GaInAs2 (space group P3m1, No. 156), +1.5% biaxial strain in (11-20), no Poisson relaxation
functional: GGA-PBEsol
E(ε) − E(0): 4.766 meV/atom
average in-plane normal stress (+ tensile, − compressive): 2.091 GPa

GaSe (space group P-6m2, No. 187)
functional: LDA
compression modulus: 32 GPa
measured: bulk modulus = 28.6 GPa (the Reuss average, which is a lower bound, from measured elastic constants)